| compound | space group | system | method | remark | result | measured |
|---|---|---|---|---|---|---|
| PbSi<sub>5</sub>C<sub>6</sub> | No. 156 | - | SevenNet-l3i5+D3(BJ) (machine-learned potential) | - | compression modulus 201 GPa | - |
| BiSbSeTe<sub>2</sub> | - | 2D sheet, isotropic in-plane strain of +1.5% | GGA-PBE | - | hole eff. mass (directional harmonic avg.) 0.609 m₀; strain energy 3.248 meV atom⁻¹; avg. in-plane σ<sub>2D</sub> (tension > 0) 1.088 N/m | - |
| Pd<sub>3</sub>Au<sub>3</sub>Sn<sub>2</sub> | No. 25 | keeping the Pd<sub>3</sub>Cu<sub>3</sub>Sn<sub>2</sub> lattice | SCAN | - | D(E) averaged from about 0.2 eV below to about 0.2 eV above E<sub>F</sub> 0.302 states/eV per atom | - |
| Nb2CoAlS2 | Pm | - | SCAN | - | D(E) averaged from about 0.2 eV below to about 0.2 eV above E<sub>F</sub> 0.341 states/eV per atom | - |
| Ta3TiSi8 | C222 | -2.4% uniaxial strain along [010] | DFT-LDA | - | D(E) averaged from about 0.4 eV below to about 0.4 eV above E<sub>F</sub> 0.298 states/eV per atom | - |
| Ni<sub>2</sub>GeSi | No. 26 | +1.2% (001) biaxial strain | MACE-MPA-0 (machine-learned potential) | - | mean atomic volume 13.0 A^3/atom | - |
| wurtzite aluminium antimonide | - | - | r²SCAN | - | hole eff. mass (directional harmonic avg.) 0.242 m₀; polycrystalline shear modulus in the Voigt-Reuss-Hill approximation 31.80 GPa; isotropic Young's modulus in the Voigt–Reuss–Hill (VRH) scheme 80.16 GPa; C<sub>11</sub> 102.5 GPa; C<sub>12</sub> 37.31 GPa | AlSb (F-43m): hole mass = 0.4 m_e, shear modulus = 33 GPa (polycrystal, 298 K); AlSb (zincblende, F-43m): Young's modulus = 79.4 GPa (isotropic polycrystal average) |
| KCuCrN<sub>2</sub> | No. 115 | - | optB88-vdW | - | magnetic moment per atom 0.40 μ_B/atom | - |
| In<sub>2</sub>AlGaO<sub>6</sub> | No. 146 | - | revPBE | - | hole eff. mass (directional harmonic avg.) 1.736 m₀ | - |
| La<sub>2</sub>ScAlO<sub>6</sub> | No. 123 | P = 5 GPa | AM05 | - | calculated direct band gap 2.870 eV | - |
| Ca<sub>2</sub>ZrPbO<sub>6</sub> | No. 225 | - | optB88-vdW | - | calculated electronic band gap 2.88 eV | - |
| La<sub>2</sub>PdCuSi<sub>4</sub> | No. 38 | - | GGA-PBE | doubtful: it includes the strain energy of another functional's geometry | E<sub>f</sub> -0.54 eV per atom | - |
| LiNi<sub>3</sub>Cu<sub>3</sub>Ge | No. 38 | - | GGA-PBEsol | - | mean atomic volume 11.2 A^3/atom | - |
| VMoC<sub>2</sub> | No. 123 | - | MACE-MPA-0 (machine-learned potential) | - | polycrystalline shear modulus in the Voigt-Reuss-Hill approximation 165.0 GPa; isotropic Young's modulus in the Voigt–Reuss–Hill (VRH) scheme 427.8 GPa; C<sub>11</sub> 566.7 GPa; C<sub>12</sub> 295.0 GPa; C<sub>13</sub> 188.0 GPa; C<sub>33</sub> 670.6 GPa | - |
| W3ReS8 | P-6m2, hexagonal | under 4.5 GPa | GFN1-xTB (tight binding) | doubtful: it relaxed to a cell whose proportions differ from the given one's by over 8% | mean atomic volume 16.1 A^3/atom | - |
| PtGeSeTe | No. 123 | - | GGA-PBEsol | doubtful | D(E) averaged from about 0.2 eV below to about 0.2 eV above E<sub>F</sub> 0.381 states/eV per atom | - |
| W<sub>2</sub>S<sub>3</sub>Se | No. 187 | - | SevenNet-0 (machine-learned potential) | doubtful: it includes the strain energy of another functional's geometry | E<sub>f</sub> -0.79 eV per atom | - |
| β-molybdenum monoboride | No. 63 | - | GGA-PBE | - | theoretical density 8.548 g/cm³; average nearest-neighbor distance 2.084 angstrom; unit-cell parameter a 3.156 angstrom; cell length b 8.520 angstrom; lattice parameter c 3.085 angstrom; Mo-site bond length averaged over the 7 nearest neighbours 2.358 angstrom | density = 8.4 g/cm³ (β), a = 3.142, b = 8.496, c = 3.072 Å (on the paper's own axes) |
| VTaC<sub>2</sub> | No. 166 | uniaxial strain ε = +2.25% along [0001] | GGA-PBE | - | strain averaged over the two transverse directions -0.500 % | - |
| LiFeS<sub>2</sub> | No. 12 | -1.5% (001) biaxial strain | GGA-PBEsol | - | calculated electronic band gap 0.00 eV | - |
| MgSn<sub>2</sub>ZnO<sub>4</sub> | No. 107 | - | PBE+D3 | - | mean atomic volume 17.4 A^3/atom | - |
| yttrium orthotantalate (YTaO<sub>4</sub>) | No. 125 | - | DFT-LDA | doubtful | hole eff. mass (directional harmonic avg.) 3.443 m₀ | - |
| titanium orthosilicate (TiSiO<sub>4</sub>) | No. 65 | uniaxial strain ε = +2.4% along [100] | GW (G0W0 from PBE) | - | calculated electronic band gap 2.72 eV | - |
| SnGeSi<sub>2</sub>O<sub>8</sub> | No. 6 | -2% (001) biaxial strain | GGA-PBEsol | - | strain energy 9.309 meV atom⁻¹; average in-plane stress (tensile positive) -7.753 GPa | - |
| CdZn<sub>3</sub>S<sub>2</sub>Se<sub>2</sub> | No. 160 | -1.2% (11-20) biaxial strain | r²SCAN | - | unit-cell parameter a 3.962 angstrom; lattice parameter c 38.82 angstrom; theoretical density 4.954 g/cm³; average nearest-neighbor distance 2.380 angstrom; shortest bond length from S to its first coordination sphere 2.312 angstrom; maximum first-shell bond length around sulfur 2.495 angstrom | - |
| Fe<sub>2</sub>PtCo | No. 47 | - | PW91 | doubtful: it includes the strain energy of another functional's geometry | E<sub>f</sub> -0.09 eV per atom | - |
| rutile SnO2 | P42/mnm | -3% uniaxial strain along [001] | GGA-PBEsol | - | calculated electronic band gap 1.12 eV | unstrained SnO2 (rutile, P42/mnm): band gap = 3.7 eV (0 K) |
| Pb<sub>2</sub>CGe | No. 187 | - | DFT-LDA | without LO-TO splitting | highest Γ-point phonon frequency 266 cm⁻¹ | - |
| tantalum(V) oxide (Ta<sub>2</sub>O<sub>5</sub>) | No. 59 | +1.5% (010) biaxial strain | GGA-PBE | - | calculated electronic band gap 2.42 eV | unstrained Ta2O5 (orthorhombic): band gap = 4.1 eV |
| In5AlN6 | R3 | - | GGA-PBEsol | - | mean atomic volume 14.5 A^3/atom | - |
| MgZn<sub>3</sub>O<sub>4</sub> | No. 156 | -0.5% (0001) biaxial strain | GGA-PBEsol | - | mean atomic volume 11.8 A^3/atom | - |
| Mn3AgO6 | Cc | - | r²SCAN | - | largest local spin magnetic moment μ<sub>spin</sub> 3.740 Bohr magnetons | - |